Computed values

With r2SCAN+rVV10, we obtain for C8Si5Sn3 in P3m1 (on the lattice of Ge3Si5C8) a mean density of states in a window of roughly ±0.4 eV centred on E_F of 0.185 states/eV per atom.
Calculations on BiCaCu in P63mc with PET-OMat-S (machine-learned potential) yield a ΔH_f of -0.46 eV per atom.
With DFT (PBEsol), we obtain for chalcopyrite CuBSe2 in I-42d (-4.5% biaxial strain in the (001) plane, other dimensions held) (remark: doubtful) an electron effective mass m* of 0.41 mₑ.
In experiments on unstrained BCo2 (I4/mcm), the volume is 8.85 Å³/atom (diffraction). Calculations on BCo2 in I4/mcm (+2.4% biaxial strain in the (001) plane) with PET-OMat-S (machine-learned potential) yield a volume per atom of 8.9 Å^3/atom.
With SevenNet-l3i5 (machine-learned potential), we obtain for Ge3Si4Sn in Pmm2 (+1.5% biaxial strain in the (010) plane) a frequency of the lowest Γ-point optical mode (negative values denote imaginary frequencies) of 78.77 cm-1.
With HSE06 hybrid DFT, we obtain for AlCuHg2Te4 in Pmn21 (-2% uniaxial strain along [100]) an E_onset (α = 10 μm⁻¹) of 2.244 eV, a reflectance (589 nm) of 31.83 %, a real part of the complex refractive index at 589 nm of 3.553, an extinction coefficient k at 589 nm of 0.341, a real part of the complex refractive index at 193 nm of 1.832 and an extinction coefficient k at 193 nm of 2.302.
Calculations on H8TiN2F6 in P-3m1 (at 3 GPa) with HSE06+D3 yield a calculated VBM–CBM gap of 7.24 eV.
With PET-OMat-S (machine-learned potential), we obtain for Br3Cd3Sb in Pm-3m a ΔH_f of -0.58 eV per atom.
With r2SCAN meta-GGA, we obtain for B4TaW3 in Amm2 (+3% biaxial strain in the (100) plane) a mean density of states in a window of roughly ±0.2 eV centred on E_F of 0.336 states/eV per atom, an E_strain of 34.97 meV atom⁻¹ and an avg. in-plane stress (+ = tension) of 16.80 GPa.
Calculations on C4H8N2S3 in P21 (at 3 GPa) with HSE06+D3 yield a calculated VBM–CBM gap of 2.24 eV.
With RPA@r2SCAN, we obtain for marcasite-type IrN2 a ΔH_f of 0.57 eV per atom.
With DFT-LDA, we obtain for C9H6FNO3Te in P-1 a ΔH_f of -0.21 eV per atom.
With MACE-MPA-0 (machine-learned potential), we obtain for C6Si2Ta3W in P3m1 a volume per atom of 12.7 Å^3/atom.
Calculations on Au2Co2HfZn2Zr in P-4m2 with r2SCAN meta-GGA yield a net spin moment of 0.44 μB per atom.
With r2SCAN meta-GGA, we obtain for Ag3BrCl2Te6 in P1 (at 3 GPa) (remark: doubtful: the average over energy may be far from the value at the Fermi level itself, and can even change the other way) a mean density of states in a window of roughly ±0.4 eV centred on E_F of 0.212 states/eV per atom.
With DFT-LDA, we obtain for O2S in Fm-3m a relative total energy (Aea2 phase taken as zero) of 1265 meV atom⁻¹.
Calculations on Zr5Se6Te4 in P-3m1 with DFT-LDA yield a mean density of states in a window of roughly ±0.4 eV centred on E_F of 0.291 states/eV per atom.
With DFT (PBEsol), we obtain for BaCaCu2As2 in P-3m1 a mean density of states in a window of roughly ±0.2 eV centred on E_F of 0.149 states/eV per atom.
With r2SCAN0, we obtain for Ir2NbSb2Y in Pmn21 a calculated minimum direct band gap of 2.617 eV.
Calculations on CoY3Zn2 in P4/mmm (at 3 GPa) with DFT (PBEsol) yield a lattice parameter a of 3.379 Å, a cell length c of 10.35 Å, a theoretical density of 6.411 g/cm³, a nearest-neighbor distance averaged over all atoms of 2.918 Å, a shortest Co nearest-neighbour distance of 2.862 Å and a largest Co–ligand distance in the first coordination shell of 2.862 Å.
With rev-vdW-DF2, we obtain for Fe2AsI in R3m (at 1.5 GPa) a mean density of states in a window of roughly ±0.2 eV centred on E_F of 0.881 states/eV per atom, a mean Fermi velocity ⟨v_F⟩ of 1.590 10⁵ m/s, a spin polarization around the Fermi energy of 52.98 % and a maximum local spin moment of 2.013 Bohr magnetons.
Calculations on C6H2F2N2O in P212121 with DD-r2SCANH yield a calculated VBM–CBM gap of 5.00 eV.
With r2SCAN meta-GGA, we obtain for Ba2O6RuZn in Fm-3m (remark: not the ground state) a theoretical density of 6.794 g/cm³, a nearest-neighbor distance averaged over all atoms of 2.131 Å, a lattice parameter a of 8.068 Å and an average of the 12 shortest interatomic distances from the Ba site of 2.854 Å.
With DFT (PBEsol), we obtain for Ca2CoZn2 in Immm a volume per atom of 20.5 Å^3/atom.
Calculations on Cr2Re3 in P4/mmm with DFT (PBEsol) yield a calculated VBM–CBM gap of 0.00 eV.
With r2SCAN+D3(BJ), we obtain for Cl3F3GeSi in C2/m (at 2 GPa) a hole effective mass (harmonic mean over directions) of 1.405 mₑ.
With r2SCAN meta-GGA, we obtain for MnWZr10 in P-1 a mean density of states in a window of roughly ±0.4 eV centred on E_F of 1.177 states/eV per atom.
Calculations on C4Cr4U in I4/m with optB88-vdW (remark: doubtful: it includes the strain energy of another functional's geometry) yield a ΔH_f of -0.22 eV per atom.
With rVV10, we obtain for C6H4FNO2 in P-1 (at 1.5 GPa) an electron effective mass m* of 2.05 mₑ.
Calculations on Ta2NbW8 in C2/m with DFT (PBEsol) yield a mean density of states in a window of roughly ±0.4 eV centred on E_F of 0.423 states/eV per atom.
Calculations on C8H6P2O2Te4 in P-1 (at 1.5 GPa) with rVV10 yield a volume per atom of 14.6 Å^3/atom.
Calculations on Ti2RuNiAs2 in I-42d with BLYP yield a hole effective mass (harmonic mean over directions) of 0.635 mₑ.